{"compound": "InGaAs2", "space_group": "R3m", "system": "neutral As-on-In antisite (site 2 of 2), 32-atom cell, from the pure elements", "method": "PBE", "remark": "doubtful", "formation enthalpy [eV]": 1.36}
{"compound": "YScTa2O8", "space_group": "P2", "method": "PBEsol", "average nearest-neighbor distance around Y (CN = 8) [Å]": 2.425, "average nearest-neighbor distance around Sc (CN = 8) [Å]": 2.368}
{"compound": "ZrO2", "space_group": "C2/m", "system": "(1 0 0)-oriented surface, 6.3 Å thick layer", "method": "LDA", "conduction band minimum below the vacuum level [eV]": 3.51, "experimental value": "ZrO2 (phase not stated): electron affinity = 2.07 eV"}
{"compound": "InTe", "space_group": "R3m", "system": "free-standing 2D crystal, 2-layer-thick film", "method": "revPBE+D3(BJ)", "calculated energy gap [eV]": 1.06, "experimental value": "InTe (P63/mmc): band gap = 1.8 eV (film, 2 layers, scanning tunnelling spectroscopy)"}
{"compound": "MgZrInC", "space_group": "P-6m2", "system": "neutral Mg-on-In antisite defect (Mg_{In}) (next to 6 In and 6 Zr), 32-atom supercell, elemental reference states", "method": "PBEsol", "formation enthalpy [eV]": 1.00}
{"compound": "orthorhombic-I HfO2", "space_group": "Pbca", "system": "(0 0 1)-oriented surface, 15.1 Å thick layer", "method": "PBE", "E_vac − E_VBM [eV]": 7.17}
{"compound": "CdZnSSe", "space_group": "R3m", "system": "Ga dopant on a Zn site (Ga_{Zn}), 1/7 substitution", "method": "PET-OMAD-S+D3(BJ) (machine-learned potential)", "ΔE_sub [eV]": 0.73}
{"compound": "In3Ga3As4Sb2", "space_group": "P1", "system": "neutral In-on-Ga antisite (next to 3 As and 1 Sb), 24-atom cell, from the pure elements", "method": "MACE-MPA-0+D3(BJ) (machine-learned potential)", "formation enthalpy [eV]": 0.15}
{"compound": "Hf3SSe2Te3", "space_group": "P3m1", "system": "Cl dopant on a Te site (Cl_{Te}) (site 2 of 3), dopant: Cl, 8.33%", "method": "r²SCAN+D3(BJ)", "N(E) within ~0.4 eV of EF [states/eV per atom]": 0.244}
{"compound": "Ga2TeSe", "space_group": "R3m", "system": "Bi substituting for Te, under -1% of biaxial strain in the (0001) plane (on the ordered crystal's own axes), 1 in 7", "method": "PET-MAD-S 1.6+D3(BJ) (machine-learned potential)", "ΔE_sub [eV]": 1.35}
{"compound": "SrCaTi2O6", "space_group": "I-42m", "method": "PBE", "remark": "doubtful: it includes the strain energy of another functional's geometry", "formation enthalpy [eV atom⁻¹]": -3.23}
{"compound": "SnO2", "space_group": "Pbca", "system": "neutral Sn interstitial, 48-atom cell", "method": "r2SCAN", "calculated max. energy gap near EF [eV]": 0.967, "calculated energy of the lowest unoccupied state relative to the highest occupied state [eV]": 0.576, "experimental value": "SnO2 (P42/mnm): band gap = 3.6 eV (n-type)"}
{"compound": "face-centered cubic Ru", "method": "EAM (force field)", "mean atomic volume [Å^3/atom]": 14.3, "experimental value": "Ru (P63/mmc): volume = 13.57 Å³/atom (diffraction)"}
{"compound": "rutile-type IrO2", "system": "P dopant on an O site (P_{O}), 1/16 substitution", "method": "rVV10", "remark": "doubtful: it includes the strain energy of another functional's geometry", "ΔE_sub [eV]": 2.35}
{"compound": "ZrNiSi2", "space_group": "Pmn21", "system": "(100) surface, 7.7 Å film", "method": "PBEsol", "work function Φ [eV]": 4.09}
{"compound": "orthorhombic perovskite CaMnO3", "system": "(1 0 0)-oriented surface, 5.3 Å thick layer", "method": "LDA", "remark": "not the ground state", "E_vac − E_VBM [eV]": 5.04}
{"compound": "TiWCu", "space_group": "P3m1", "system": "neutral W-on-Ti antisite defect (W_{Ti}), 27-atom supercell, elemental reference states", "method": "r2SCAN", "formation enthalpy [eV]": -0.14}
{"compound": "Hf2CH", "space_group": "R-3m", "method": "PBEsol", "lattice parameter a [Å]": 3.279, "c-axis length [Å]": 15.47, "ρ [g/cm3]": 12.79, "mean distance to the closest neighbouring atom [Å]": 2.270, "minimum interatomic distance [Å]": 2.248}
{"compound": "Sc2Te3", "space_group": "R-3m", "system": "free-standing 2D crystal, 3-layer-thick film", "method": "HSE06", "calculated minimum direct band gap [eV]": 1.829}
{"compound": "MoWCr2Si8", "space_group": "P-1", "method": "MACE-MPA-0 (machine-learned potential)", "bulk modulus B0 [GPa]": 231}
{"compound": "KMnS2", "space_group": "C2/c", "method": "SevenNet-0 (machine-learned potential)", "mean atomic volume [Å^3/atom]": 25.0}
{"compound": "Cd6SSe5", "space_group": "P3m1", "system": "neutral Cd vacancy defect (Vac_{Cd}) (site 2 of 6), 36-site supercell", "method": "PBEsol", "remark": "doubtful: the moment doesn't fit the electron count, so bands are partly filled on this k-mesh", "total magnetization of the cell [μ_B]": 0.775, "largest atomic spin magnetic moment [μ_B]": 0.076}
{"compound": "InGaPAs", "space_group": "P3m1", "method": "PBE+D3(BJ)", "mean atomic volume [Å^3/atom]": 24.2}
{"compound": "Rb2SBr3I3", "space_group": "R3m", "system": "Sr dopant on a Rb site (Sr_{Rb}) (site 1 of 2), dopant: Sr, 25%", "method": "HSE06", "calculated max. energy gap near EF [eV]": 0.917, "calculated energy of the lowest unoccupied state relative to the highest occupied state [eV]": 0.000}